DFT results

- B2NP in #156: DFT-r2SCAN formation energy -0.32 eV/atom
- TiHfCN in P4/mmm, -2.4% biaxial strain in the (100) plane: DFT-PBEsol theoretical band gap 0.00 eV
- In2Al5 in #166, -1.2% uniaxial strain along [11-20]: PET-OMAD-S (machine-learned potential) volume 19.0 Å³/atom
- K5AgTe3 in #189: HSE06@PBE theoretical band gap 1.89 eV
- zirconium disulfide in #14, +1.6% biaxial strain in the (010) plane: DFT-PBEsol longest distance from S to its first shell of neighbours 2.668 Å, strain normal to the (010) plane -1.232 %
- InAlN2 in #156, at 4.5 GPa: GW (G0W0 from PBE) theoretical band gap 1.84 eV [expt.: Al0.5In0.5N (alloy, wurtzite, P63mc): optical gap = 2.56 eV (film, sputtered on sapphire, degenerate n-type 10^20-10^21 cm-3, Burstein-Moss shifted)]
- Ge2N2O in Cmc21: SevenNet-l3i5 (machine-learned potential) volume 14.2 Å³/atom [expt.: volume = 13.68 Å³/atom (diffraction)]
- Co2Cu2Al in #44, -1.5% uniaxial strain along [100]: optB88-vdW magnetic moment 0.47 μB/atom
- Ta3Nb5P8 in #156: PET-OMat-S (machine-learned potential) bulk modulus 190 GPa
- LiInHf2O6 in #25: DFT-PBE electron effective mass 0.55 m_e
- lanthanum zirconate pyrochlore, +3% uniaxial strain along [001]: RPBE electron effective mass 1.11 m_e
- CoNiCu2 in P4mm, -3.6% biaxial strain in the (001) plane: DFT-r2SCAN density of states within about 0.2 eV of the Fermi level 0.639 states/eV per atom, mean Fermi velocity 3.999 10⁵ m/s, spin polarisation near the Fermi level -55.18 %, largest spin moment on one atom 1.864 μB
- copper gallium oxide in #99: LDA (VWN) density of states within about 0.2 eV of the Fermi level 0.343 states/eV per atom, mean Fermi velocity 5.354 10⁵ m/s
- 4H-silicon carbide, -2% uniaxial strain along [0001]: PET-MAD-S 1.6+D3(BJ) (machine-learned potential) volume 10.1 Å³/atom [expt.: unstrained SiC (R3m): volume = 10.33 Å³/atom (diffraction)]
- RbH8InN4 in #85, -0.75% biaxial strain in the (001) plane: PBE0@PBE theoretical band gap 4.59 eV
- monoclinic silver orthovanadate, -1.5% biaxial strain in the (001) plane: DFT-r2SCAN lattice constant a 9.931 Å, lattice constant b 4.910 Å, lattice constant c 10.35 Å, density 6.385 g/cm³, mean distance to the nearest neighbour 1.908 Å, shortest distance from Ag to its first shell of neighbours 2.160 Å [expt.: Ag3VO4 (C2/c): a = 10.176, b = 4.978, c = 10.214 Å (single crystal, 100 K, single-crystal X-ray diffraction, on the paper's own axes)]
- MgBeSe2 in R-3m: vdW-DF-cx (remark: doubtful: the cell isn't fully relaxed) elastic constant C13 74.66 GPa, elastic constant C33 190.9 GPa, elastic constant C44 78.69 GPa
- Ge7Si5 in #146: DFT-r2SCAN electron effective mass 0.28 m_e
- InGaAlSb3 in #156: r2SCAN+rVV10 theoretical smallest direct gap 0.243 eV
- alumina in #160, -1% biaxial strain in the (0001) plane: DFT-PBE strain normal to the (0001) plane 0.495 %
- In5PSb4 in #160, -1.5% uniaxial strain along [0001]: DFT-PBE (remark: doubtful) density of states within about 0.2 eV of the Fermi level 0.048 states/eV per atom
- indium(I) iodide in #63: DFT-r2SCAN lattice constant a 4.880 Å, lattice constant b 12.89 Å, lattice constant c 4.817 Å, density 5.300 g/cm³, mean distance to the nearest neighbour 3.222 Å, shortest distance from I to its first shell of neighbours 3.222 Å [expt.: a = 4.763, b = 12.781, c = 4.909 Å (diffraction, on the paper's own axes), density = 5310 kg/m³, or 5.31 g/cm³]
- β-NbNO, +3% biaxial strain in the (001) plane, other dimensions held: DFT-PBE (remark: doubtful) electron effective mass 0.79 m_e
- lithium indium diselenide in #156: PET-MAD-S 1.6 (machine-learned potential) elastic constant C44 9.35 GPa, Poisson's ratio (Hill average) 0.310, longitudinal speed of sound in a polycrystal 3.309 km/s, transverse speed of sound in a polycrystal 1.734 km/s, elastic Debye temperature 194.3 K [expt.: LiInSe2 (Pna21): Debye temperature = 265 K (calorimetric, adiabatic microcalorimetry from 2 K)]
- CuInSSe in R3m: PBE+D3(BJ) theoretical band gap 0.00 eV [expt.: CuInSSe (alloy, I-42d): band gap = 1.2 eV]
- tungsten disulfide, two-dimensional crystal: DFT-PBEsol hole mass (harmonic mean over directions) 0.404 m_e
- siderite (FeCO3) in R-3c, -3% uniaxial strain along [1-100]: DFT-r2SCAN mean transverse strain 1.148 %
- Mg2Hf3O8 in #186: SevenNet-l3i5 (machine-learned potential) lowest optical phonon at the zone centre (negative if imaginary) 58.28 cm⁻¹
- PtPdSi in #216, +3% uniaxial strain along [001]: rev-vdW-DF2 volume 15.6 Å³/atom
- Sc3In2N5 in #166, -1.5% biaxial strain in the (0001) plane: DFT-PBE (remark: without LO-TO splitting) highest zone-center phonon 624 cm-1
- NaLiMn3O6 in #5: PBE+U largest spin moment on one atom 3.776 μB
- CoPtPdNi in #65: DFT-PBE magnetic moment 0.81 μB/atom